Computed values

DD-r²SCANH run on CdI2-type SnSe2, pressurized to 4 GPa finished: calculated smallest direct gap = 1.810 eV; vs expt.: SnSe2 (P-3m1) at ambient pressure: smallest direct gap = 1.62 eV (optical measurement)
DFT (PBEsol) run on orthorhombic GeTe2 in Fdd2 finished: calculated smallest direct gap = 0.407 eV
hybrid DFT (HSE06) run on zinc blende BP in F-43m, +2% strain along [110], no Poisson relaxation finished: calculated smallest direct gap = 4.098 eV; vs expt.: BP (F-43m): smallest direct gap = 4.25 eV (film, photo- and electroreflectance)
PBE0 run on rhombohedral RbLi2AsBr6 in R-3 finished: calculated smallest direct gap = 4.717 eV
DD-r²SCANH run on tetragonal Ba2HfS2Se2 in I4/mmm, +1.2% (001) biaxial strain finished: calculated smallest direct gap = 1.862 eV
SCAN run on rhombohedral scandium indium yttrium nitride Sc6InYN8 in R3m finished: calculated smallest direct gap = 1.405 eV
AK13 run on orthorhombic strontium magnesium oxide Sr2Mg3O5 in Immm finished: calculated smallest direct gap = 3.691 eV
N12-SX run on orthorhombic Sc2FeRuIn2 intermetallic in Amm2, +3.6% strain along [100], no Poisson relaxation finished: calculated smallest direct gap = 0.857 eV